HSE gives In3Ga2PAs4 in Imm2 a computed bandgap of 0.71 eV.
SevenNet-l3i5 (machine-learned potential) predicts that MoCu2Al in P2/m, No. 10 has a bulk elastic modulus of 145 GPa.
r²SCAN gives Al3P2As in I-4m2, No. 119 (under 2 GPa pressure) a volume per atom of 20.8 Å³/atom.
revTPSS predicts that CsNa2Sb in R3m, No. 160 has a me* of 0.12 m_0.
PET-MAD-S 1.6 (machine-learned potential) predicts that Pb2SnSSe2 in P-3m1 (-2% biaxial strain in the (10-10) plane) has a volume per atom of 27.4 Å³/atom.
HSE predicts that La2PdCuGe2 in P-6m2, No. 187 (uniaxial strain ε = +1.6% along [1-100]) has a volume per atom of 22.9 Å³/atom.
r²SCAN predicts that ZrTiNSe in R3m, No. 160 (using the ZrTiCSe cell parameters) has an electronic density of states near the Fermi level (within about 0.2 eV) of 0.571 states/eV per atom, an average Fermi velocity of 3.922 10⁵ m/s, an unscreened plasma energy averaged over polarisation directions of 4.190 eV, an in-plane Drude plasma frequency of 4.316 eV, an intraband plasma frequency ωp (E ∥ c) of 3.925 eV and a direction-averaged ρλ of 12.64 10⁻¹⁶ Ω m².
As measured, unstrained ZrO2 (tetragonal, P42/nmc) has a band gap of 5.8 eV. evGW0@PBEsol gives ZrO2 in P4_2/nmc, No. 137 (under biaxial strain of -1% in the (100) plane) a computed bandgap of 5.88 eV.
GGA-PBEsol predicts that Ni2In2SnSb in P-4m2 (on the lattice of Au2In2SnSb) has a ρλ along the c-axis of 21.39 10⁻¹⁶ Ω m².
GGA-PBEsol predicts that Cd4As3P5 in P2, No. 3 has a formation energy per atom of -0.06 eV atom⁻¹.
r²SCAN predicts that RbK2NaBr4 in P2/m, No. 10 (under biaxial strain of -1.5% in the (001) plane) (remark: without LO-TO splitting) has a highest optical phonon frequency at Γ of 152 cm⁻¹.
HSE predicts that NbVRh4Sn2 in Cmmm, No. 65 (remark: not the ground state) has a volume per atom of 15.6 Å³/atom.
PET-OMAD-S (machine-learned potential) predicts that Sr2Lu2AgAuS6 in Amm2 has a modulus of rigidity (Hill average) of 20.23 GPa, a polycrystalline Young's modulus (Hill) of 54.02 GPa, a highest Gamma-point phonon wavenumber of the calculated cell of 299.4 cm⁻¹, a mixing enthalpy with respect to Cmcm SrLuAuS3 and Cmcm SrLuAgS3 of -0.412 meV per atom, a ν_VRH of 0.335 and a longitudinal sound velocity vl (polycrystalline) of 3.528 km/s.
LAK predicts that Ca2ScTaO6 in P4/mmm, No. 123 has a volume per atom of 13.1 Å³/atom.
PET-MAD-S 1.6 (machine-learned potential) gives LaHS2 in P2_1/m, No. 11 (uniaxial strain ε = -3% along [100]) a softest optical mode frequency at q = 0 (negative if unstable) of 40.17 cm⁻¹.
r²SCAN gives Ga4AlSb4As in I-4m2, No. 119 a ρ of 5.199 g cm⁻³, a mean nearest-neighbour distance of 2.609 angstrom, a length of lattice vector a of 4.292 angstrom, a c of 30.10 angstrom and a Sb-site bond length averaged over the 4 nearest neighbours of 2.645 angstrom.
GGA-PBEsol gives SrMgGaAl2 in Imm2, No. 44 a computed bandgap of 0.00 eV.
SG4 predicts that Ba3Ga3Ge2SbO14 in P321, No. 150 has a volume per atom of 14.5 Å³/atom.
PET-MAD-S 1.6 (machine-learned potential) gives Mg2CdZn2O5 in R-3m (+1.5% uniaxial strain along [1-100]) a ΔE vs. the undeformed cell of 1.532 meV per atom and a uniaxial stress (+ tensile, − compressive) of 3.141 GPa.
HSE gives La2MnCoSi6 in Amm2 a computed bandgap of 0.00 eV.
When unstrained Cr3Si (Pm-3n) is measured, the volume is 11.81 Å³/atom (diffraction). HSE predicts that A15 Cr3Si (under biaxial strain of -3.6% in the (110) plane) has a volume per atom of 10.5 Å³/atom.
GGA-PBEsol predicts that CaCd4Zn2 in I4/mmm, No. 139 has a bulk elastic modulus of 59 GPa.
DFT-LDA gives Lu2RhNi in P4/mmm, No. 123 (remark: doubtful) an electronic density of states near the Fermi level (within about 0.2 eV) of 0.479 states/eV per atom.
HSE predicts that Pd9Al2Sn in P-3m1, No. 164 has a computed bandgap of 0.00 eV.
GGA-PBEsol gives TiCo2Ga in Fm-3m, No. 225 (under biaxial strain of +3% in the (001) plane) a softest optical mode frequency at q = 0 (negative if unstable) of 195.7 cm⁻¹.
HSE predicts that Ba2GeO4 in I4/mmm has a computed bandgap of 4.15 eV.
Experiment gives YVO4 (I41/amd) a band gap of 3.8 eV. HISS+SOC gives YVO4 in I4_1/amd, No. 141 a computed bandgap of 5.39 eV.
r²SCAN predicts that CsLuSTe in R3m has a softest optical mode frequency at q = 0 (negative if unstable) of 51.55 cm⁻¹, an average high-frequency dielectric constant of 5.526, a static refractive index n(0) averaged over directions of 2.351 and a birefringence Δn (ne − no) of -0.255.
r2SCAN+D3(BJ)-ATM predicts that Sr2SiO4 in Fddd, No. 70 has a me* of 0.43 m_0.
BEEF-vdW gives NaLiAg2Sr2S4 in Cm a me* of 0.24 m_0.
r²SCAN predicts that Zn4SeS2Te in Cm (+2.4% uniaxial strain along [100]) has a softest optical mode frequency at q = 0 (negative if unstable) of 53.70 cm⁻¹.
r²SCAN gives BeCdSeTe in Pmm2, No. 25 a volume per atom of 25.4 Å³/atom.